1. intermetallic Rh2AuAg (space group P2/m, No. 10): DFT-PBEsol Rh-site bond length averaged over the 12 nearest neighbours 2.772 Å
2. Re3MoO12 (rhenium molybdenum oxide) (space group Cmmm, No. 65): DFT (r2SCAN) (remark: doubtful: it includes the strain energy of another functional's geometry) formation enthalpy -1.8 eV atom⁻¹
3. intermetallic TaCo2Al (space group P4/mmm, No. 123): DFT (r2SCAN) V/N 13 Å³ per atom
4. rocksalt cesium bromide (space group Fm-3m, No. 225): PBE+D3(BJ) (remark: without LO-TO splitting) highest phonon wavenumber at q = 0 (without LO–TO splitting) 73 cm⁻¹; vs measured: CsBr (Pm-3m): highest zone-centre phonon = 76.39 cm⁻¹ (measured phonon dispersion)
5. In5P4Sb (space group R3m, No. 160), biaxially strained by -2% in the (0001) plane: DFT-PBE computed energy band gap 0.0 eV
6. Sc3BPb (space group Pm-3m): DFT-PBEsol lattice parameter a 4.630 Å, crystallographic density Dx 5.902 g/cc, avg. NN distance rNN 2.507 Å; vs measured: a = 4.622 Å (diffraction)
7. Mn3S2Se (space group I-4m2, No. 119): DFT-PBE (remark: not the ground state; doubtful) formation enthalpy -0.4 eV atom⁻¹
8. wurtzite boron nitride, biaxially strained by -1.6% in the (11-20) plane: DFT-PBE V/N 6 Å³ per atom; vs measured: unstrained BN (F-43m): volume = 5.91 Å³/atom (diffraction)
9. Si3GeSn2 (space group P3m1): DFT-PBE formation enthalpy 0.1 eV atom⁻¹
10. NiAgCu2 (space group P4/mmm): DFT-PBE (remark: doubtful) electronic DOS in a window of about ±0.2 eV centered on the Fermi energy 0.527 states/eV per atom, mean Fermi velocity ⟨vF⟩ 4.907 10⁵ m/s
11. Ga2PAs (space group Cmm2), -1% uniaxial strain along [100]: GFN1-xTB (tight binding) V/N 23 Å³ per atom
12. In4TeSeS2, sheet: DFT (LDA) (remark: doubtful) electron affinity 4.4 eV
13. TiO (titanium monoxide) (space group P-62m, No. 189): SCAN computed energy band gap 0.0 eV
14. GeS4SbSc (space group R3m, No. 160): rVV10 V/N 23 Å³ per atom
15. VSeTe (space group P-3m1): PBE+D3(BJ) (remark: doubtful) electronic DOS in a window of about ±0.2 eV centered on the Fermi energy 0.317 states/eV per atom, spin polarization ratio near the Fermi energy -32.79 %
16. Mg2MnFeO6 (magnesium manganese iron oxide) (space group P4/mmm, No. 123): PET-OMat-S (machine-learned potential) bulk modulus B0 151 GPa
17. Cd5Se4Te (space group I-4m2, No. 119): DFT-PBEsol V/N 29 Å³ per atom
18. Ba2SrTi3O9 (barium strontium titanium oxide) (space group Pmm2, No. 25), -0.5% [100] uniaxial strain: DFT (r2SCAN) lattice parameter a 3.940 Å, lattice constant b 11.89 Å, unit-cell parameter c 4.031 Å, crystallographic density Dx 5.714 g/cc, avg. NN distance rNN 2.087 Å, min. Ba–1NN distance 2.780 Å
19. Pt3B (platinum boride) (space group Pnma, No. 62), lattice parameters set to Ni3B values: DFT-PBEsol electronic DOS in a window of about ±0.4 eV centered on the Fermi energy 0.385 states/eV per atom
20. TiNbN2 (titanium niobium nitride) (space group Fd-3m, No. 227): MACE-MPA-0 (machine-learned potential) V/N 10 Å³ per atom
21. Sc7Cl10 (heptascandium decachloride) (space group C2/m, No. 12), biaxially strained by -1.5% in the (001) plane: DFT-PBEsol lattice parameter a 18.50 Å, lattice constant b 3.446 Å, unit-cell parameter c 12.34 Å, crystallographic density Dx 2.828 g/cc, avg. NN distance rNN 2.500 Å, min. Sc–1NN distance 2.419 Å; vs measured: Sc7Cl10 (C2/m): a = 18.62, b = 3.537, c = 12.25 Å (single crystal, single-crystal X-ray diffraction, on the paper's own axes)
22. Ti2MoPtSi4 (space group Pm): DFT-PBEsol min. Si–1NN distance 2.429 Å, maximum distance from Si to its first-shell neighbors 2.836 Å
23. In2Ga2AlN5 (indium gallium aluminum nitride) (space group C2221, No. 20): CHGNet 0.3.0+D3(BJ) (machine-learned potential) V/N 13 Å³ per atom
24. HfMoNbN3 (space group Imm2): DFT-PBE computed energy band gap 0.0 eV
25. KAl2TaO6 (potassium aluminum tantalum oxide) (space group P4mm, No. 99): RPBE computed energy band gap 0.2 eV
26. PdPtSi2 (palladium platinum silicide) (space group P21/m, No. 11), -1.5% [010] uniaxial strain: DFT-PBEsol (remark: doubtful: the k-mesh, or the interpolation on it, may be too coarse) electronic DOS in a window of about ±0.2 eV centered on the Fermi energy 0.247 states/eV per atom
27. WTiO4 (tungsten titanium oxide) (space group Pnc2, No. 30), -2.4% [100] uniaxial strain: DFT-PBE electronic DOS in a window of about ±0.4 eV centered on the Fermi energy 0.624 states/eV per atom, strain-induced change in total energy 4.684 meV/atom, σ (uniaxial, tension positive) -6.037 GPa
28. C4Ge4PbSi7 (space group P3m1, No. 156): DFT-PBEsol electronic DOS in a window of about ±0.4 eV centered on the Fermi energy 0.257 states/eV per atom
29. BeCd2PbSe4 (space group Pmm2): DFT (LDA) electron band mass 0.17 m0
30. TaTe4 (tantalum tetratelluride) (space group P4/mcc, No. 124): PET-OMat-S (machine-learned potential) Voigt–Reuss–Hill shear modulus 11.48 GPa, isotropic Young's modulus in the Voigt–Reuss–Hill (VRH) scheme 30.60 GPa, elastic stiffness constant C11 39.74 GPa, elastic stiffness constant C12 32.43 GPa, elastic stiffness constant C13 6.81 GPa, elastic stiffness constant C33 111.8 GPa
31. La2NiS6Si (space group P4/mmm, No. 123), at 15 gigapascals: DFT-PBEsol volume change -11.02 %
32. CSiSnV (space group Pmm2, No. 25): DFT-PBE (remark: not the ground state) crystallographic density Dx 5.150 g/cc, avg. NN distance rNN 2.118 Å, lattice parameter a 3.022 Å, lattice constant b 3.229 Å, unit-cell parameter c 6.929 Å, V-site bond length averaged over the 2 nearest neighbours 2.574 Å